Compound	Space group	System	Functional	Remark	Theoretical VBM–CBM gap [eV]	experiment
Ga2In2P3As	Cmm2	-	DFT-HSE06	-	1.50	-
PdZrAs2	-	thin (100)-oriented layer, about 8 Å thick (on the ordered crystal's own axes)	DFT-r2SCAN	-	0.00	-
(0 1 0) Ag2AlTe3 surface	Cc	6.6 Å film	DFT-r2SCAN	-	0.00	-
(1 0 1) V2MnRu3 surface	P4/mmm	8.5 Å film	DFT-r2SCAN	not the ground state	0.00	-
Nb2CuAl3	R-3m	-	DFT-PBEsol	-	0.00	-
(0 1 0) La3Rh2In3 surface	C2/m	4.8 Å film	DFT-HSE06	-	0.00	-
(1 0 0) PdAu4In surface	C2/m	8.7 Å film	MVS	-	0.00	-
KLi2SbSe4	I-42m	-	GW (G₀W₀@r2SCAN)	-	3.03	-
(11-20) Cs2SiH6 surface	P-3m1	5.7 Å film	HISS+SOC	-	2.90	-
(0 1 0) PdAg4Sn surface	C2/m	4.3 Å film	DFT-HSE06	-	0.00	-
(10-10) Sc3GaO surface	P63/mmc	21.0 Å film	DFT-HSE06	-	0.00	-
ZrTi2VN4	R-3m	-	HISS	-	0.00	-
(1 0 0) ordered Ga0.8Al0.2As surface	Imm2	4.0 Å film	HSE06@PBE	-	2.35	Ga0.8Al0.2As (alloy, F-43m): band gap = 1.7 eV (film, host layers of quantum well solar cell)
CaGaBSnO6	R3	-	DFT-HSE06	-	4.67	-
rhombohedral lanthanum manganese oxide	-	-	DFT-HSE06	-	0.00	LaMnO3 (Pnma): optical gap = 1.1 eV (at an unstated temperature, by optical measurements)
AuAg4	-	thin (001)-oriented layer, about 10 Å thick ({100} on the underlying cubic axes), with Li for the outermost Ag	DFT-HSE06	-	0.00	-
CdHfN2	P3m1	-	N12-SX	-	2.34	-
(11-20) Cs5CuSb2 surface	R-3m	9.5 Å film	DFT-HSE06	-	0.50	-
Cu2CdGeSeS3	Cm	-	DFT-PBEsol	-	0.23	-
Sr2HfPbO6	P21/c	(010) surface, 5.9 Å film	DFT-HSE06	-	3.35	-
(10-11) BaAl2Ti2O8 surface	P-3	4.1 Å film	DFT-HSE06	-	5.55	-
(1 0 0) Pt2CuGa surface	I4/mmm	7.9 Å film	HISS+SOC	-	0.00	-
(10-11) MgZr2 surface	C2/m	5.5 Å film	DFT-PBEsol	-	0.00	-
(1 0 1) ordered NbW0.8Mo0.2 surface	P4/mmm	12.6 Å film	r2SCAN+SOC	-	0.00	-
Lu2CCl2	C2/m	-	HSE06+D3(BJ)	-	1.72	-
Sc4RhPd2Au	R-3m	(10-10) surface, 5.3 Å film	DFT-HSE06	-	0.00	-
Fe5Pt4Pd	P4/mmm	-	DFT-HSE06	-	0.00	-
Mg3RhPt2In3	P-62m	-	HSE12	-	0.00	-
Ag2HgGeS2Se2	Fmm2	(110) surface, 8.6 Å film	DFT-r2SCAN	-	0.91	-
(0 1 0) Ti5WGe2Si2 surface	Cmmm	8.7 Å film	DFT-r2SCAN	-	0.00	-
AlSiO3	-	thin (10-10)-oriented layer, about 8 Å thick (on the ordered crystal's own axes), with Te for the outermost O	DFT-HSE06	-	1.35	-
(0 0 1) Hf2CrN3 surface	I4/mmm	6.6 Å film	HSEsol	-	0.00	-